HfNb2Mo [Cmmm] by r²SCAN -> V/N 18.3 Å³ per atom
Te2Se [P63mc], +1% uniaxial strain along [1-100] by HSE06+D3 -> V/N 30.0 Å³ per atom
Al₃PdRh₂Zr₃ [P6̄2m, hexagonal] by HSE -> V/N 17.2 Å³ per atom
Sn₈CoFe₃ [P422, tetragonal] by BEEF-vdW -> V/N 19.5 Å³ per atom
HfCu4Pt [F-43m] by HSE -> V/N 13.5 Å³ per atom
MnTi₃ [Immm, orthorhombic], at 6 GPa by BEEF-vdW -> V/N 14.6 Å³ per atom
MoP [Cmcm, orthorhombic] by AM05 -> V/N 13.6 Å³ per atom [observed: MoP (P-6m2): volume = 14.35 Å³/atom (diffraction)]
SnAg₄Ni [C2/m, monoclinic] by r2SCAN+rVV10 -> V/N 16.7 Å³ per atom
AlZr₅ [Cmmm, orthorhombic] by r²SCAN -> V/N 21.8 Å³ per atom
SnGeSSe3 [P3m1] by r2SCAN+D3(BJ) -> V/N 23.8 Å³ per atom
C₂F₆S [P2₁/m, monoclinic] by r2SCAN+D3(BJ) -> V/N 13.5 Å³ per atom
rhombohedral graphite (C) [R3̄m, rhombohedral], -0.8% biaxial strain in the (0001) plane by rev-vdW-DF2 -> V/N 8.6 Å³ per atom [observed: unstrained C (R-3m): volume = 8.74 Å³/atom (diffraction)]
GaAgScLi [I4̄m2, tetragonal] by MACE-MPA-0 (machine-learned potential) -> V/N 16.8 Å³ per atom
BaGeAs₂O₈ [C2/m, monoclinic] by HSE -> V/N 14.2 Å³ per atom
InSc₂Y₃N₆ [P4/mmm, tetragonal] by HSE -> V/N 13.2 Å³ per atom
Sn₄NiIr [R3̄m, rhombohedral] by r²SCAN -> V/N 20.8 Å³ per atom
In7Sn2 [P-31m], +0.8% biaxial strain in the (11-20) plane by PET-OMat-S (machine-learned potential) -> V/N 27.8 Å³ per atom
Cu₂LaMg₂ [I4/mmm, tetragonal] by r²SCAN -> V/N 21.1 Å³ per atom
Na2Ag2Br3I [P4/mmm] by PET-OMAD-S (machine-learned potential) -> V/N 25.4 Å³ per atom
Cu₂SrO₂ [I4₁/amd, tetragonal], +1.5% biaxial strain in the (001) plane by GGA-PBEsol -> V/N 14.6 Å³ per atom
InPdAu₂ [I4/mmm, tetragonal] by r²SCAN -> V/N 17.5 Å³ per atom
Cs₅HBr₃F [Cm, monoclinic] by PBEsol+D3(BJ) -> V/N 36.0 Å³ per atom
HfTaPdSb3 [I212121] by HISS -> V/N 20.9 Å³ per atom
RbPS3 [Immm] by GGA-PBEsol -> V/N 27.0 Å³ per atom
Ge₃C [P3̄m1, trigonal] by GFN1-xTB (tight binding) -> V/N 19.1 Å³ per atom
P2Te5 [Fdd2] by GGA-PBEsol -> V/N 36.1 Å³ per atom
Te₄AsP₃I₄ [P3m1, trigonal] by DFT-LDA -> V/N 28.9 Å³ per atom
VTa₂C₂ [R3̄m, rhombohedral] by GGA-PBEsol -> V/N 11.7 Å³ per atom
SrAgAl2Si [Imm2] by SG4 -> V/N 20.2 Å³ per atom
CuO [P42/mmc], -0.8% uniaxial strain along [100] by DFT-LDA -> V/N 10.2 Å³ per atom [observed: unstrained CuO (C2/c): volume = 10.13 Å³/atom (diffraction)]
Hf₄TeSe₃ [I4mm, tetragonal] by r2SCAN+D3(BJ) -> V/N 21.1 Å³ per atom
Al₃Mo₂ [P4/m, tetragonal] by MS-B86bl -> V/N 15.2 Å³ per atom